PBEsol predicts that ordered W0.5Mo0.5N (Pmc21) (+3% biaxial (100) strain at constant perpendicular cell length) has a calculated band gap of 0.0 eV.
Experiment gives unstrained Sr2GaNbO6 (I4/m) a band gap of 3.8 eV (powder, diffuse reflectance). PW91 gives Sr2GaNbO6 (P4/mmm) (+3.6% [100]/[001] shear strain) a calculated band gap of 0.7 eV.